r²SCAN run on ordered Si0.5Ge0.25Sn0.25 (space group P-4m2), -1% [001] uniaxial strain finished: calculated direct band gap = 0.465 eV
GGA-PBEsol run on cubic SrVO3 (space group Pm-3m), spins antiparallel between neighbouring (001) planes finished: volume per atom = 11.1 Å³/atom; vs experimental value: SrVO3 (Pm-3m): volume 11.32 Å³/atom (diffraction)
AM05+U run on Pb2Zn2S3Se (space group P3m1), on the lattice of Cd2Zn2S3Se finished: electron effective mass = 0.50 m_0
GGA-PBE run on wurtzite gallium monophosphide (space group P6_3mc) finished: volumetric mass density = 4.008 g/cm^3, ⟨d_NN⟩ = 2.381 Å, cell length a = 3.882 Å, unit-cell edge length c = 6.395 Å, ⟨d⟩ from the P site to its 4 NNs = 2.384 Å; vs experimental value: GaP (F-43m): density 4.13 g/cm³ (theoretical density); GaP (P63mc): a = 3.842, c = 6.335 Å (nanostructure, synchrotron X-ray diffraction)
GGA-PBE run on Ag3Cu3Sn2 (space group Pm), +3% uniaxial strain along [100] finished: strain energy = 1.810 meV per atom, axial stress under uniaxial loading (tensile positive) = 0.994 GPa
GGA-PBE run on Cu2InAlO4 (space group P-3m1), +3.6% [1-100] uniaxial strain finished: strain energy = 6.176 meV per atom, axial stress under uniaxial loading (tensile positive) = 4.362 GPa
revPBE run on HfO2 (space group P42/nmc) finished: volume per atom = 11.5 Å³/atom; vs experimental value: HfO2 (P21/c): volume 11.53 Å³/atom (diffraction)
revPBE run on Ga2AlAs3 (space group Imm2), +2% equibiaxial strain in (001) finished: calculated direct band gap = 0.785 eV
GFN1-xTB (tight binding) run on TiSe2, sheet, +2.4% biaxial strain in its plane finished: strain energy = 5.271 meV per atom, average in-plane stress σ_2D (+ tensile, − compressive) = 0.877 N/m
PET-OMat-S+D3(BJ) (machine-learned potential) run on hexagonal zinc telluride (space group P6_3mc), -1% [0001] uniaxial strain (remark: without LO-TO splitting) finished: highest Γ-point phonon frequency = 189 cm^-1; vs experimental value: unstrained ZnTe (zinc blende, F-43m): highest zone-centre phonon 177 cm⁻¹ (single crystal, 300 K, off-resonance Raman)
GGA-PBE run on SiO2 (space group P6222), at 5 GPa finished: calculated band gap = 5.70 eV; vs experimental value: SiO2 (quartz, P3121) at ambient pressure: band gap 9.0 eV (approximate)
r²SCAN run on ordered TaSi0.5Ge0.5 (space group Pmm2), ε = +1.5% along [010], all other strain components zero (remark: without LO-TO splitting) finished: highest Γ-point phonon frequency = 354 cm^-1
r²SCAN run on cubic Laves phase ZrMn2, spin polarization neglected (remark: doubtful: it includes the strain energy of another functional's geometry) finished: energy referenced to the solution from a ferromagnetic initial guess = 209.8 meV per Mn atom
GGA-PBEsol run on NaSn3 (space group Pm-3m), -1.2% [001] uniaxial strain (remark: without LO-TO splitting) finished: highest Γ-point phonon frequency = 174 cm^-1
GGA-PBEsol run on Be2C (space group Fm-3m), +0.8% biaxial strain in the (110) plane (remark: without LO-TO splitting) finished: highest Γ-point phonon frequency = 704 cm^-1
r²SCAN run on B1 hafnium(III) nitride (remark: doubtful: it includes the strain energy of another functional's geometry) finished: enthalpy of formation = -1.89 eV/atom; vs experimental value: formation enthalpy -88.2 kcal/mol (B1, 298 K)